Relaxed structures from a DFT study of C on Si's site in ZrSiO4 (I41/amd)

They can include metastable forms and reference structures, such as a clean host or a free molecule. Learned potentials proposed many of the starting structures, and made any amorphous part.

A periodic cell (CO64Si15Zr16, charge +1, net moment 1 μB), relaxed in DD-RSH-CAM with forces of up to 0.35 eV/Å left:
96
Lattice="6.6226 -6.6226 5.988 6.6226 6.6226 5.988 -6.6226 -6.6226 5.988" pbc="T T T"
O 1.198 -1.627 2.644
O -1.207 -1.668 2.662
Si 0.002 -1.633 3.739
Zr 3.418 1.655 3.797
O 3.296 -2.859 4.156
O 3.315 -0.441 4.182
O 0.006 -2.836 4.824
O 0.02 -0.402 4.786
Zr -0.013 -4.967 5.238
Si 3.309 -1.659 5.246
O 2.072 -4.967 5.636
O 4.483 -4.968 5.625
O -4.566 -4.968 5.714
O -2.132 -4.968 5.674
O 2.15 1.655 5.735
O 4.571 1.655 5.694
O 4.522 -1.66 6.322
O 2.101 -1.646 6.326
Si 3.275 -4.968 6.708
Si -3.336 -4.968 6.77
Zr 0.003 -1.657 6.752
Zr 6.611 -1.61 6.761
Si 3.365 1.655 6.783
Zr 6.611 4.921 6.761
O 0.009 -6.178 7.157
O 6.407 -6.029 7.233
O 6.407 -3.906 7.235
O 0.009 -3.757 7.157
O 6.638 0.449 7.162
O 6.638 2.861 7.162
O -3.293 -6.179 7.842
O 3.28 -6.174 7.791
O -3.294 -3.756 7.842
O 3.28 -3.761 7.792
C 6.104 -4.968 7.881
O 3.357 0.445 7.851
O 3.357 2.866 7.85
Zr -3.298 -8.279 8.233
Zr 3.304 -8.286 8.245
Si 0.03 -4.967 8.224
Zr 3.304 -1.649 8.245
Si 6.63 1.655 8.246
O 7.821 -1.685 8.632
O -1.202 -8.286 8.676
O 1.208 -8.291 8.676
O -1.202 -1.649 8.676
O 1.208 -1.645 8.676
O 5.415 -1.644 8.65
O 5.469 -4.969 8.981
O -1.153 -4.967 9.325
O 1.241 -4.967 9.302
O 5.429 1.655 9.327
O 7.842 1.655 9.303
O 7.932 -4.968 9.414
Zr 3.298 -4.968 9.683
Si 6.625 -1.68 9.727
Zr 9.937 1.655 9.702
Si 0.004 -8.287 9.756
Si 0.004 -1.648 9.756
Zr 3.318 1.655 9.762
O 3.323 -7.066 10.142
O 3.323 -2.869 10.142
O 9.918 -0.453 10.144
O 3.306 -9.486 10.17
O 9.938 -2.871 10.17
O 3.306 -0.449 10.17
O 0.01 -7.068 10.825
O 0.01 -2.867 10.825
O 6.642 -2.911 10.774
O 6.629 -0.477 10.813
O 0.001 -9.484 10.861
O 0.001 -0.451 10.861
Zr -0.014 -11.59 11.18
Si 3.311 -8.27 11.234
Zr 0.047 -4.968 11.228
Si 3.311 -1.665 11.234
Si 9.932 -1.653 11.234
Zr 6.711 -4.968 11.263
O 2.14 -4.968 11.632
O 4.569 -4.968 11.559
O 2.1 -8.28 12.313
O 4.528 -8.269 12.304
O 2.1 -1.655 12.313
O 4.528 -1.666 12.304
O 8.724 -1.666 12.314
O 11.145 -1.652 12.31
Si 3.376 -4.968 12.683
Zr 6.625 -1.655 12.74
O 6.644 -6.175 13.144
O 6.644 -3.76 13.144
O 3.357 -6.172 13.768
O 3.357 -3.763 13.768
Zr 3.325 -8.278 14.22
Si 6.643 -4.967 14.218
O 5.437 -4.967 15.296
O 7.84 -4.967 15.307

A periodic cell (CO64Si15Zr16, charge +1, net moment 1 μB), relaxed in DD-RSH-CAM with forces of up to 0.57 eV/Å left:
96
Lattice="6.6226 -6.6226 5.988 6.6226 6.6226 5.988 -6.6226 -6.6226 5.988" pbc="T T T"
O 1.207 -1.677 2.671
O -1.206 -1.64 2.663
Si -0.001 -1.642 3.749
Zr 3.29 1.655 3.685
O 3.313 -2.868 4.167
O 3.297 -0.446 4.161
O -0.001 -2.84 4.836
O -0.025 -0.399 4.785
Zr 0.005 -4.967 5.236
Si 3.308 -1.656 5.244
O 2.086 1.655 5.616
O -4.504 -4.967 5.652
O -2.091 -4.968 5.655
O 2.109 -4.967 5.664
O 4.541 -4.968 5.703
O 4.499 1.655 5.654
O 4.515 -1.671 6.329
O 2.093 -1.648 6.32
Si -3.299 -4.968 6.728
Si 3.311 -4.968 6.749
Si 3.29 1.655 6.723
Zr -0.006 -1.656 6.756
Zr 6.629 -1.64 6.783
Zr 6.629 4.95 6.783
O -0.015 -6.18 7.168
O -0.015 -3.755 7.168
O 6.612 0.447 7.162
O 6.612 2.863 7.161
O 6.738 -6.044 7.309
O 6.737 -3.891 7.309
O -3.292 -6.177 7.807
O 3.273 -6.169 7.84
O -3.292 -3.758 7.807
O 3.274 -3.766 7.84
O 3.287 0.449 7.801
O 3.288 2.861 7.8
C 6.795 -4.968 8.131
Zr -3.306 -8.288 8.238
Zr 3.298 -8.29 8.237
Si -0.049 -4.967 8.23
Zr 3.298 -1.645 8.237
Si 6.625 1.655 8.243
O -1.206 -8.304 8.681
O 1.2 -8.297 8.683
O 5.417 -1.673 8.651
O -1.206 -1.631 8.681
O 1.2 -1.639 8.683
O 7.83 -1.635 8.659
O 5.563 -4.968 8.936
O 7.738 -4.968 9.12
O -1.246 -4.967 9.314
O 1.152 -4.967 9.328
O 5.419 1.655 9.315
O 7.839 1.655 9.309
Zr 3.156 -4.967 9.718
Si 6.622 -1.67 9.737
Zr 3.312 1.655 9.733
Zr 9.946 1.655 9.73
Si -0.004 -8.296 9.769
Si -0.004 -1.639 9.769
O 9.92 -2.866 10.15
O 3.318 -9.48 10.15
O 3.306 -7.06 10.155
O 3.306 -2.875 10.155
O 3.318 -0.455 10.15
O 9.936 -0.444 10.155
O -0.009 -7.075 10.831
O -0.009 -2.86 10.831
O 6.598 -2.913 10.773
O 6.622 -0.472 10.823
O 0.001 -9.492 10.883
O 0.001 -0.443 10.883
Si 3.312 -8.274 11.233
Zr -0.047 -4.967 11.249
Si 3.312 -1.661 11.233
Si 9.93 -1.657 11.232
Zr 0.017 -11.59 11.277
Zr 6.654 -4.967 11.258
O 2.093 -4.968 11.643
O 4.52 -4.968 11.553
O 2.103 -8.279 12.314
O 4.524 -8.27 12.308
O 2.103 -1.656 12.314
O 4.524 -1.665 12.308
O 8.716 -1.664 12.308
O 11.138 -1.641 12.317
Si 3.338 -4.968 12.691
Zr 6.617 -1.656 12.744
O 6.623 -6.167 13.145
O 6.623 -3.768 13.145
O 3.345 -6.171 13.775
O 3.345 -3.764 13.775
Zr 3.317 -8.27 14.226
Si 6.623 -4.967 14.24
O 5.42 -4.967 15.319
O 7.828 -4.967 15.316

A periodic cell (CO64Si15Zr16, charge -1, atomic moments summing to 0.7 μB), relaxed in r2SCAN with forces of up to 0.22 eV/Å left:
96
Lattice="6.6226 -6.6226 5.988 6.6226 6.6226 5.988 -6.6226 -6.6226 5.988" pbc="T T T"
O -1.232 -1.657 2.67
O 1.232 -1.657 2.67
Si 0 -1.623 3.718
Zr 3.281 1.676 3.706
O 3.308 -2.874 4.171
O 3.309 -0.434 4.159
O 0 -2.843 4.804
O 0.001 -0.388 4.779
Zr 0 -4.951 5.233
Si 3.318 -1.647 5.235
O 2.082 1.655 5.641
O -2.081 -4.969 5.671
O 2.083 -4.968 5.67
O -4.515 -4.938 5.664
O 4.516 -4.936 5.663
O 4.523 1.649 5.652
O 4.529 -1.658 6.325
O 2.091 -1.642 6.295
Si -3.308 -4.961 6.735
Si 3.309 -4.96 6.734
Zr 0 -1.66 6.708
Si 3.308 1.657 6.72
Zr 6.624 5.042 6.697
Zr 6.624 -1.66 6.774
O 6.623 -6.277 7.008
O 6.623 2.851 7.143
O 0.001 -6.195 7.179
O 0.001 -3.757 7.151
O 6.623 0.412 7.175
O 6.624 -3.814 7.414
O -3.323 -6.18 7.806
O 3.324 -6.179 7.806
O -3.3 -3.736 7.8
O 3.302 -3.736 7.801
O 3.304 0.437 7.793
O 3.297 2.876 7.794
Zr -3.318 -8.275 8.236
Zr 3.319 -8.275 8.238
Si 0.001 -4.969 8.242
Zr 3.308 -1.645 8.232
Si 6.623 1.658 8.227
C 6.623 -4.448 8.566
O -1.221 -1.704 8.617
O 1.223 -1.704 8.617
O -1.215 -8.332 8.702
O 1.216 -8.331 8.702
O 5.405 -1.641 8.685
O 7.841 -1.64 8.685
O 5.525 -4.745 9.245
O 7.721 -4.746 9.245
O -1.226 -4.968 9.303
O 1.228 -4.968 9.303
O 5.402 1.659 9.302
O 7.845 1.659 9.302
Zr 3.343 -4.947 9.696
Si 0.001 -1.719 9.683
Zr 3.296 1.669 9.728
Zr 9.951 1.668 9.726
Si 0.001 -8.348 9.793
Si 6.623 -1.635 9.762
O 3.315 -7.057 10.148
O 3.326 -2.848 10.146
O 9.92 -2.848 10.147
O 3.315 -9.497 10.159
O 3.313 -0.42 10.155
O 9.934 -0.42 10.156
O 0.001 -0.47 10.688
O 0 -7.088 10.822
O 0.001 -2.914 10.767
O 6.623 -0.411 10.819
O 0 -9.539 10.917
O 6.623 -2.84 10.855
Si 3.306 -8.27 11.222
Zr 0.001 -4.977 11.228
Si 3.326 -1.641 11.228
Si 9.921 -1.641 11.228
Zr 6.623 -4.945 11.266
Zr 0.001 -11.728 11.362
O 2.101 -4.973 11.641
O 4.542 -4.967 11.63
O 2.095 -8.282 12.313
O 4.533 -8.264 12.283
O 2.112 -1.664 12.294
O 11.135 -1.663 12.294
O 4.545 -1.635 12.308
O 8.703 -1.634 12.309
Si 3.316 -4.966 12.708
Zr 6.624 -1.656 12.77
O 6.623 -6.199 13.162
O 6.624 -3.767 13.171
O 3.32 -6.187 13.781
O 3.328 -3.746 13.781
Zr 3.315 -8.268 14.219
Si 6.624 -4.988 14.257
O 5.387 -4.984 15.294
O 7.861 -4.984 15.294
